Computed values

Formula; Symmetry; Theory; V/N [Å³/atom]; measured
CeReSi; P4/nmm; DFT (PBE); 20.5; -
CsSb2BSe5; P-1; r2SCAN+rVV10; 32.4; -
Sc2Pt; Pnma; DFT (PBE); 20.6; volume 20.24 Å³/atom (diffraction)
orthorhombic Te; Immm; DFT (PBE); 33.3; Te (P3121): volume 33.94 Å³/atom (diffraction)
monoclinic Ca2ZnGe; P21/m; r2SCAN meta-GGA; 25.0; -
W3As2O12; P31m; DFT (PBE); 16.1; -
Na3LaP2; P-3m1; r2SCAN meta-GGA; 22.4; -
tetragonal ZrCo2Ge2; I4/mmm; r2SCAN meta-GGA; 14.4; -
CuFeBr4; P-42c; r2SCAN+rVV10; 27.6; -
cubic MgTi3CN3; Pm-3m; r2SCAN meta-GGA; 9.6; -
C5H8N2Cl2; Cmcm; r2SCAN+D4; 11.0; -
orthorhombic ZnIn2S4; Cmmm; DFT (PBE); 21.7; ZnIn2S4 (R3m): volume 22.65 Å³/atom (diffraction)